## Al1 Cu2 Ga1 S4 [I-4]
HSE06 hybrid DFT results
theoretical smallest direct gap: 2.604 eV

## rutile-type ZrO2 [P42/mnm], +3% biaxial strain in the (001) plane, other dimensions held
HSE12s results
theoretical smallest direct gap: 5.356 eV
experiment: unstrained ZrO2 (monoclinic, P21/c): smallest direct gap = 5.3 eV (electron energy loss spectroscopy)